- InScN2 (space group R3m): LDA average volume per atom 15 A^3/atom
- D022 TiAl3: r²SCAN average volume per atom 16 A^3/atom
- B2NAs (space group P-4m2), -2% biaxial strain in the (001) plane: PET-OMat-S (machine-learned potential) average volume per atom 9 A^3/atom
- ordered Mg0.5Zn0.5O (space group P-4m2), -2% biaxial strain in the (100) plane: CHGNet 0.3.0 (machine-learned potential) average volume per atom 12 A^3/atom
- antiperovskite Sr3NSb, at 2 GPa: rev-vdW-DF2 average volume per atom 27 A^3/atom
- LiAgGe (space group P63/mmc): r²SCAN average volume per atom 17 A^3/atom
- NbTiN2 (space group R3m): LDA average volume per atom 12 A^3/atom
- fcc Cu: PET-OMat-S (machine-learned potential) average volume per atom 12 A^3/atom [lab value: volume 11.79 Å³/atom (293 K, diffraction)]
- hexagonal close-packed Pb: r²SCAN average volume per atom 31 A^3/atom [lab value: volume 29.31 Å³/atom (diffraction)]
- HfSiC2 (space group P-4m2): LDA average volume per atom 13 A^3/atom
- BaPd (space group Cmcm): vdW-DF2 average volume per atom 34 A^3/atom
- wurtzite ZnS (space group P6_3mc), +1.5% biaxial strain in the (0001) plane: PBEsol average volume per atom 20 A^3/atom [lab value: unstrained ZnS (P63mc): volume 19.81 Å³/atom (diffraction)]
- ordered Mg0.75Zn0.25O (space group Pm-3m), -3% biaxial strain in the (001) plane: r²SCAN average volume per atom 9 A^3/atom
- CsCl-type CoAl, +1% uniaxial strain along [001]: optB86b-vdW average volume per atom 11 A^3/atom
- B1 BaS, -1.5% biaxial strain in the (111) plane: PBE average volume per atom 33 A^3/atom [lab value: unstrained BaS (Fm-3m): volume 32.58 Å³/atom (diffraction)]
- rock-salt CaS (space group Fm-3m): PBE+D3(BJ) average volume per atom 23 A^3/atom [lab value: volume 23.03 Å³/atom (diffraction)]
- fcc Pt: r²SCAN average volume per atom 15 A^3/atom [lab value: volume 15.08 Å³/atom (diffraction)]
- Hf2Au (space group I4/mmm), +2.4% biaxial strain in the (001) plane: r²SCAN average volume per atom 21 A^3/atom [lab value: unstrained Hf2Au (I4/mmm): volume 20.19 Å³/atom (diffraction)]
- IrPdSi2 (space group P4/mmm): PBE average volume per atom 14 A^3/atom
- TaAg3 (space group Pm-3m): MACE-MPA-0 (machine-learned potential) average volume per atom 18 A^3/atom
- zinc-blende CdTe, at 4 GPa: r2SCAN+rVV10 average volume per atom 32 A^3/atom [lab value: CdTe (F-43m) at ambient pressure: volume 34.01 Å³/atom (diffraction)]
- AlB2-type NbB2: PBE average volume per atom 9 A^3/atom
- Hf2ZrNbN4 (space group I-4m2): WC average volume per atom 11 A^3/atom
- zinc-blende BP, +2.4% uniaxial strain along [111]: GFN1-xTB (tight binding) average volume per atom 12 A^3/atom [lab value: unstrained BP (F-43m): volume 11.68 Å³/atom (diffraction)]